PtHfS₂Se₂ in P3m1, uniaxial [11̄00] strain of +2%, laterally clamped by MACE-MPA-0+D3(BJ) (machine-learned potential) → E_strain 3.286 meV per atom, uniaxial stress (+ tensile, − compressive) 2.429 GPa
GeSi₃ in P3m1, +0.8% [0001] uniaxial strain by Tersoff (force field) (remark: without LO-TO splitting) → highest phonon wavenumber at q = 0 (without LO–TO splitting) 515 1/cm; vs observed: Si0.75Ge0.25 (diamond-type random alloy, Fd-3m): highest zone-centre phonon = 502 cm⁻¹ (film, 300 K, Raman scattering)
SnCr₃O₈ in C2/m by LDA → ΔE_f -2.13 eV atom⁻¹
W₂S₃Se, 2D form by PBEsol → harmonic mean of the directional hole effective masses 0.426 m0
Co3Pt2Si10 in C2/m by PBEsol → atomic volume 13.8 A^3/atom
delta-WN, (0001) plane strained biaxially by +3%, remaining dimensions unchanged by PET-MAD-S 1.6 (machine-learned potential) → frequency of the lowest Γ-point optical mode (negative values denote imaginary frequencies) 320.6 1/cm
NbZrHfN₃ in Imm2 by PBE → atomic volume 11.5 A^3/atom
Hf₂SrBaO₆ in P4/mmm by PBE0 → computed min. direct gap 6.199 eV
Hg2SSe in P3m1 by PET-OMat-S (machine-learned potential) → modulus of rigidity (Hill average) 14.64 GPa, Hill Young's modulus E_H 39.60 GPa, C11 64.23 GPa, C12 37.28 GPa, C13 30.56 GPa, C33 77.10 GPa
zinc-blende BiGa by PBEsol → lattice constant a 6.327 Å, volumetric mass density 7.311 g cm⁻³, average nearest-neighbour interatomic distance 2.739 Å, shortest bond length from Bi to its first coordination sphere 2.739 Å, maximum distance from Bi to its first-shell neighbors 2.739 Å
proustite Ag₃AsS₃ by LDA (remark: doubtful: it includes the strain energy of another functional's geometry) → ΔE_f -0.09 eV atom⁻¹; vs observed: formation enthalpy = -121.4 kJ/mol (powder, 298 K, EMF with solid electrolyte)
PdSeO₄ in C2/c by HSE06@PBE → computed band-gap energy 3.13 eV
Pb2SnNb3O9 in P-3m1, -1% uniaxial strain along [11-20] by PET-OMAD-S (machine-learned potential) → atomic volume 13.2 A^3/atom
SbNi₂AlO₆ in R3, (0001) plane strained biaxially by +2%, remaining dimensions unchanged by PBE (remark: doubtful) → harmonic mean of the directional hole effective masses 5.744 m0
V₃HfN₄ in Cmmm by vdW-DF-C09 → atomic volume 9.4 A^3/atom
Ta₃SbO₁₀ in Pm, -0.8% [100] uniaxial strain by PBEsol → maximum distance from O to its first-shell neighbors 2.040 Å